{"compound": "HfZrTi2O8", "space_group": "P2", "method": "PET-OMat-S (machine-learned potential)", "volume [Å³/atom]": 13.0}
{"compound": "ordered Hf0.5Zr0.5O2", "space_group": "P-42_1m", "method": "DFT (r2SCAN)", "volume [Å³/atom]": 12.7}
{"compound": "InAlSb2", "space_group": "P3m1", "method": "MACE-MPA-0 (machine-learned potential)", "volume [Å³/atom]": 33.0}
{"compound": "CoNiSi2", "space_group": "Pmm2", "method": "DFT (PBEsol)", "volume [Å³/atom]": 11.1}
{"compound": "ordered AlSb0.25P0.25As0.5", "space_group": "Pm", "method": "GFN1-xTB (tight binding)", "volume [Å³/atom]": 22.3}
{"compound": "Zn3Ag", "space_group": "Imm2", "method": "PET-MAD-S 1.6 (machine-learned potential)", "volume [Å³/atom]": 14.9}
{"compound": "ordered Si0.75Ge0.25", "space_group": "Fmm2", "method": "GFN1-xTB (tight binding)", "volume [Å³/atom]": 23.7}
{"compound": "NaBiZrTiO6", "space_group": "Cm", "method": "DFT (PBE)", "volume [Å³/atom]": 16.6}
{"compound": "ordered CoNiAs1.5P0.5", "space_group": "Pmm2", "method": "DFT (PBEsol)", "volume [Å³/atom]": 13.2}
{"compound": "Mg3NiO4", "space_group": "Pm-3m", "method": "DFT (PBE)", "remark": "not the ground state", "volume [Å³/atom]": 9.4}
{"compound": "ordered Sc0.8Ga0.2N", "space_group": "C2/m", "method": "DFT (PBEsol)", "volume [Å³/atom]": 10.8}
{"compound": "Y3In3Al2N8", "space_group": "Cm", "method": "SevenNet-0+D3(BJ) (machine-learned potential)", "volume [Å³/atom]": 12.3}
{"compound": "SrZrO2", "space_group": "R3m", "method": "DFT (LDA)", "volume [Å³/atom]": 18.1}
{"compound": "PbSiGe2", "space_group": "P3m1", "method": "PET-OMat-S (machine-learned potential)", "volume [Å³/atom]": 27.2}
{"compound": "ZrTa4C5", "space_group": "Immm", "method": "PET-OMAD-S (machine-learned potential)", "volume [Å³/atom]": 11.2}
{"compound": "Na2Li2BaSr3H12", "space_group": "P-4m2", "method": "DFT (PBE)", "volume [Å³/atom]": 12.8}
{"compound": "GaAlP2", "space_group": "Pmc21", "method": "WC", "volume [Å³/atom]": 20.7}
{"compound": "ordered SrHf0.5Zr0.5O3", "space_group": "I4/m", "method": "DFT (PBEsol)", "volume [Å³/atom]": 13.6}
{"compound": "Co2NiCu2", "space_group": "Immm", "method": "EAM (force field)", "volume [Å³/atom]": 11.3}
{"compound": "body-centered cubic Ba", "method": "DFT (r2SCAN)", "volume [Å³/atom]": 65.0, "measured": "volume 63.44 Å³/atom (300 K, diffraction)"}
{"compound": "zinc blende Sn0.5Ge0.5", "method": "PET-OMat-S (machine-learned potential)", "volume [Å³/atom]": 30.0}
{"compound": "Al3PAs2", "space_group": "Imm2", "method": "PET-OMat-S (machine-learned potential)", "volume [Å³/atom]": 22.6}
{"compound": "zinc blende HfC", "space_group": "F-43m", "method": "DFT (LDA)", "volume [Å³/atom]": 15.2}
{"compound": "Hf2SnSiO8", "space_group": "P-1", "method": "DFT (PBEsol)", "volume [Å³/atom]": 10.3}
{"compound": "HgZrS3", "space_group": "R-3c", "method": "DFT (LDA)", "volume [Å³/atom]": 21.5}
{"compound": "ZrTe2", "space_group": "P-3m1", "method": "DFT (LDA)", "volume [Å³/atom]": 28.5}
{"compound": "AlInO3", "space_group": "R3c", "method": "DFT (PBE)", "volume [Å³/atom]": 10.5}
{"compound": "Mn3Ga", "space_group": "P-6m2", "method": "DFT (PBEsol)", "volume [Å³/atom]": 11.3}
{"compound": "CsAgCl2", "space_group": "P4/nmm", "method": "PBE+D3(BJ)", "volume [Å³/atom]": 31.8, "measured": "CsAgCl2 (Cmcm): volume 29.84 Å³/atom (diffraction)"}
{"compound": "PtPdTe4", "space_group": "P2_1/c", "method": "DFT (PBEsol)", "volume [Å³/atom]": 23.8}
{"compound": "Ge2SiN4", "space_group": "P2_1/m", "method": "DFT (PBEsol)", "volume [Å³/atom]": 11.9}
{"compound": "fluorite-type SrCl2", "space_group": "Fm-3m", "method": "DFT (LDA)", "volume [Å³/atom]": 26.4, "measured": "volume 28.30 Å³/atom (diffraction)"}